First-principles data

Formula & Space group & System & Functional & Calculated band gap Eg [eV] & experimental value \\
\hline
tetragonal LaAuAl3 & I4mm & pressure: 1.5 GPa & PBEsol & 0.00 & LaAuAl3 (I4mm) at ambient pressure: band gap 0 eV (a metal, no gap) \\
tetragonal LiLaBi2 & P4/nmm & uniaxially strained by -0.75% along [110] & r2SCAN & 0.00 & - \\
TiNi4As2 & P42/mnm & +3% uniaxial strain along [110], other dimensions held & PBE & 0.00 & - \\
cubic YNi & Pm-3m & - & PBE & 0.00 & - \\
cubic Ca3CTe & Pm-3m & uniaxially strained by -2.25% along [001] & PBEsol & 0.00 & - \\
wolframite-type zinc tungsten oxide & - & uniaxially strained by -1.5% along [100] & LDA & 2.77 & - \\
tetragonal SrCd2Ge2 & I4/mmm & lattice parameters set to SrZn2Ge2 values & optB88-vdW & 0.00 & - \\
Zn2GaSi & Fm-3m & at 8 GPa & PBE & 0.00 & - \\
cubic KNaSbNbO6 & F-43m & - & mBJ & 3.09 & - \\
defect chalcopyrite CdGa2Se4 & I-4 & +1.5% biaxial strain in the (110) plane, other dimensions held & HSE06@PBE & 2.15 & unstrained CdGa2Se4 (defect chalcopyrite, I-4): band gap 2.43 eV (298 K) \\
trigonal CdMnTe2 & P-3m1 & - & HSEsol & 0.00 & CdMnTe2 (alloy, F-43m): band gap 2.1 eV (293 K, optical absorption edge) \\
ScTaO4 & P-4m2 & at 6 GPa & PBE & 2.56 & - \\